{"compound": "NaMn2Al5O12", "space_group": "Pbam", "method": "r2SCAN+U", "mean atomic volume [A^3/atom]": 9.8}
{"compound": "hexagonal neodymium manganese germanide (NdMn6Ge6)", "space_group": "P6/mmm, #191", "method": "r2SCAN", "mean atomic volume [A^3/atom]": 14.9}
{"compound": "monoclinic bismuth scandium indium sulfide (BiScIn2S6)", "space_group": "P2_1/m, #11", "method": "r2SCAN+rVV10", "mean atomic volume [A^3/atom]": 24.7}
{"compound": "Co3B7O13I", "space_group": "R3c", "method": "r2SCAN+U", "mean atomic volume [A^3/atom]": 9.4, "experiment": "Co3B7O13I (F-43c): volume 9.25 Å³/atom (diffraction)"}
{"compound": "tetragonal cerium nickel beryllium silicide (Ce2Ni3BeSi4)", "space_group": "P-4m2, #115", "method": "r2SCAN", "mean atomic volume [A^3/atom]": 15.1}
{"compound": "Mn2RhIr9", "space_group": "P4/mmm", "method": "r2SCAN", "mean atomic volume [A^3/atom]": 14.0}
{"compound": "triclinic ZrCeSrBaO6", "space_group": "P-1, #2", "method": "r2SCAN", "mean atomic volume [A^3/atom]": 15.5}
{"compound": "triclinic C10H8N2Se", "space_group": "P-1, #2", "method": "r2SCAN+rVV10", "mean atomic volume [A^3/atom]": 10.2, "experiment": "volume 10.78 Å³/atom (110 K, diffraction)"}
{"compound": "monoclinic RbH3S2O8", "space_group": "P2_1/c, #14", "method": "r2SCAN", "mean atomic volume [A^3/atom]": 12.9}
{"compound": "orthorhombic Th3GeSe2", "space_group": "Immm, #71", "method": "r2SCAN+rVV10", "mean atomic volume [A^3/atom]": 26.7}
{"compound": "monoclinic cesium thulium bismuth telluride (Cs3Tm2BiTe6)", "space_group": "C2/m, #12", "method": "r2SCAN+rVV10", "mean atomic volume [A^3/atom]": 38.7}
{"compound": "orthorhombic francium manganese sulfide (Fr2MnS2)", "space_group": "Ibam, #72", "method": "r2SCAN+rVV10", "mean atomic volume [A^3/atom]": 33.4}
{"compound": "Y2Sc2O", "space_group": "P4/mmm", "method": "r2SCAN", "mean atomic volume [A^3/atom]": 21.9}
{"compound": "triclinic C11H11CuN3O8", "space_group": "P-1, #2", "method": "r2SCAN+rVV10", "mean atomic volume [A^3/atom]": 9.5}
{"compound": "rhombohedral ordered AuIn0.5Al0.5", "space_group": "R-3m, #166", "method": "r2SCAN", "mean atomic volume [A^3/atom]": 19.3}
{"compound": "orthorhombic calcium aluminum nitride (Ca3Al2N4)", "space_group": "Pnna, #52", "method": "r2SCAN", "mean atomic volume [A^3/atom]": 13.7, "experiment": "Ca3Al2N4 (C2/c): volume 13.42 Å³/atom (293 K, diffraction)"}